DFT results

Pt$_5$PdS$_{12}$ (space group C2/m) was studied in HSE06+D3(BJ), where its computed E$_{gap}$ equals 1.3 eV. Measurements on CdS (P63mc) find an electron affinity of 4.8 eV (single crystal, photoemission). The (11-20) surface of CdS (space group R3m) (6.2 Å film) was studied in r2SCAN+D3(BJ), where its electron affinity χ equals 3.9 eV. Within SevenNet-l3i5 (machine-learned potential), the TiTaMnIr(1 1 0) surface (space group F-43m) (film thickness 6.5 Å) is found to have a surface energy per unit area of 1.7 J m-2. A neutral S monovacancy (V$_{\mathrm{S}}$) (site 2 of 5) in Hf$_2$Ti$_2$S$_5$Se$_3$ (space group Pm) (relative to the pure elements, supercell of 24 atoms) was studied in r2SCAN+D3(BJ) (remark: doubtful: the cell, or its vacuum, may be too small for this result), where its energy of formation equals 3.5 eV. Er substituting for Mo in beta-MoGe2 (space group I4/mmm) (1 in 9) was studied in DFT (r2SCAN) (remark: doubtful), where its substitution energy E$_{sub}$ equals 0.4 eV. Within MACE-MPA-0 (machine-learned potential), Zr$_4$TiAl$_3$ (space group Fmmm) is found to have a bulk modulus K of 110 GPa. Within DFT (r2SCAN), the β-NaBH$_4$(1 1 0) surface (space group P4$_2$/nmc) (film thickness 9.0 Å) is found to have an electron affinity χ of 0.4 eV. P at the As position (P$_{\mathrm{As}}$) in Pt$_5$NiAs (space group Pmmm) (1-in-4 replacement) was studied in hybrid DFT (HSE06) (remark: doubtful: it includes the strain energy of another functional's geometry), where its substitution energy E$_{sub}$ equals -1.7 eV. Within DFT-PBEsol, Mn$_2$Pd$_4$InBi (space group C2/m) is found to have a magnetic moment of 1.1 μ_B/atom. the LaCo$_2$Zn$_5$(0 1 0) surface (space group Immm) (film thickness 7.2 Å) was studied in hybrid DFT (HSE06) (remark: doubtful: it includes the strain energy of another functional's geometry), where its surface energy per unit area equals 1.2 J m-2. the RbLiO(1 0 0) surface (space group Pnma) (film thickness 9.7 Å) was studied in EV93, where its electron affinity χ equals 1.5 eV. The (100) surface of Ta4W (space group I4/m) (3.6 Å film) was studied in DFT (r2SCAN), where its surface energy per unit area equals 3.1 J m-2.